{"formula": "Cr₃O₈Tl", "sg": "C2/m, no. 12", "xc": "r²SCAN+U", "formation energy from the elements [eV atom⁻¹]": -1.77}
{"formula": "BaPbZr2O6", "sg": "R3", "xc": "DFT-HSE06", "theoretical Eg (direct) [eV]": 5.08, "density ρ [g/cm^3]": 7.05, "E_compound − E_competing phases [meV per atom]": 27}
{"formula": "Cl₉Cs₂Nb₃", "sg": "C2/m, no. 12", "xc": "r²SCAN+rVV10", "theoretical Eg (direct) [eV]": 1.24}
{"formula": "MgCo6Si6", "sg": "P6/mmm", "xc": "DFT-PBE", "magnetic moment per atom [μB per atom]": 0.00}
{"formula": "SSbTh", "sg": "Pnma, no. 62", "xc": "DFT-r2SCAN", "formation energy from the elements [eV atom⁻¹]": -1.49}
{"formula": "P₆Rh₇Sc₄", "sg": "Im3̄m, no. 229", "xc": "DFT-PBE", "magnetic moment per atom [μB per atom]": 0.00}
{"formula": "BCO₆V₂", "sg": "R32, no. 155", "xc": "DFT-r2SCAN", "formation energy from the elements [eV atom⁻¹]": -2.24}
{"formula": "K4BaU3O12", "sg": "Im-3m", "xc": "r²SCAN+rVV10", "mean atomic volume [Å³/atom]": 17.0, "experiment": "volume = 16.59 Å³/atom (diffraction)"}